According to PBE, Al₄In₂AsPSb₄ (P3m1) has a V/N of 29.3 Å3/atom.
According to PET-OMAD-S (machine-learned potential), In4SbAs3 (P-43m) has a formation energy of -0.15 eV per atom.
According to PBEsol, YScO₃ (P3m1) (remark: without LO-TO splitting) has a highest Γ-point phonon frequency of 555 cm⁻¹.
At the AM05 level, ordered In₀.₇₅Sc₀.₂₅N (P4̄3m) shows a V/N of 15.2 Å3/atom.
At the PBEsol level, LaBiTi2O6 (P4/mmm) (at 12 GPa) shows a cell parameter a of 3.837 Å, a c of 7.774 Å, a mass density of 7.829 g/cm3, a mean nearest-neighbor separation of 2.077 Å, a shortest Ti nearest-neighbour distance of 1.922 Å and a distance from titanium to the furthest atom in its first coordination sphere of 1.956 Å.
At the MACE-MPA-0 (machine-learned potential) level, TaC (P6₃/mmc) shows a V/N of 13.1 Å3/atom. Measurements on TaC (Fm-3m) find a volume of 11.04 Å³/atom (diffraction).
At the HSE06 level, HgZnSeTe (P3m1) shows a theoretical E_gap of 0.18 eV.
According to PBEsol, NbW₇ (P4̄m2) (+0.8% [100] uniaxial strain) has an energy difference ΔE with respect to the unstrained lattice of 1.403 meV/atom and a uniaxial stress (tension positive) of 4.165 GPa.
According to LDA, WCo2 (P-3m1) has a density of states within about 0.2 eV of the Fermi energy of 1.321 states/eV per atom, an average Fermi velocity of 2.468 10⁵ m/s, a spin polarisation in the vicinity of the Fermi level of -19.29 % and a highest spin moment of any atom of 0.171 Bohr magnetons.
According to BLYP+D3(BJ), ordered GaSe₀.₇₅S₀.₂₅ (R3m) has a softest optical mode frequency at q = 0 (negative if unstable) of 32.26 cm⁻¹.
According to RPBE, NaSbF₄ (R3̄m) (remark: doubtful) has a harmonic mean of the directional hole effective masses of 2.829 m₀.
At the PBE+D3 level, CsICl₂ (R3̄m) ([0001]–[11̄00] shear strain: +4.5%) (remark: without LO-TO splitting) shows a highest Γ-point phonon frequency of 248 cm⁻¹.
According to PBEsol, WTaN₂ (Amm2) (lattice parameters set to TaNbN₂ values) has a density of states within about 0.4 eV of the Fermi energy of 0.394 states/eV per atom.
According to r2SCAN, elpasolite-type InAgCs₂F₆ (+1.5% [001] uniaxial strain) has a mass density of 5.358 g/cm3, a mean nearest-neighbor separation of 2.345 Å, a shortest Ag nearest-neighbour distance of 2.416 Å, a distance from silver to the furthest atom in its first coordination sphere of 2.501 Å and an average strain perpendicular to the loading direction of -0.474 %.
According to PET-OMat-S (machine-learned potential), ordered Hf₀.₂₅Zr₀.₇₅C (Pm3̄m) has a formation energy of -0.94 eV per atom.
At the SevenNet-l3i5 (machine-learned potential) level, Ru₂CrWN₄ (P3m1) (remark: not the ground state) shows a formation energy of 0.04 eV per atom.
At the WC level, 4H-SiC (initial structure: P63mc) shows a V/N of 10.5 Å3/atom. Experimentally, SiC (R3m) has a volume of 10.33 Å³/atom (diffraction).
According to PBE, Hf₂CaBaO₆ (P4/mmm) (lattice parameters set to BaPbHf₂O₆ values) has a mean nearest-neighbor separation of 2.244 Å and an average Ca-site bond length (12 nearest neighbors) of 2.912 Å.
At the r2SCAN level, ordered InSb₀.₂₅P₀.₇₅ (P4̄3m) shows a cell parameter a of 6.069 Å, a mass density of 5.008 g/cm3, a mean nearest-neighbor separation of 2.610 Å, a shortest In nearest-neighbour distance of 2.589 Å and a distance from indium to the furthest atom in its first coordination sphere of 2.751 Å.
According to PBEsol, Nb6CN2 (P312) has a V/N of 13.3 Å3/atom.
According to SevenNet-0 (machine-learned potential), RuHfSr₂O₆ (P4/mmm) (under 10 GPa pressure) has a V/N of 12.7 Å3/atom.
According to PBE, ordered CdSe₀.₅Te₀.₅ (P4̄m2) (remark: without LO-TO splitting) has a highest Γ-point phonon frequency of 155 cm⁻¹.
According to AM05, Ga₂PdLi (Fm3̄m) has a density of states within about 0.2 eV of the Fermi energy of 0.234 states/eV per atom and an average Fermi velocity of 10.59 10⁵ m/s.
At the PBE level, hexagonal La2O3 (P-3m1) (+0.5% biaxial strain in the (0001) plane) shows a theoretical minimum vertical band gap of 3.978 eV. In the lab, La2O3 (C-form, Ia-3) shows an optical gap of 5.6 eV (film, onset of strong absorption, UV absorption edge).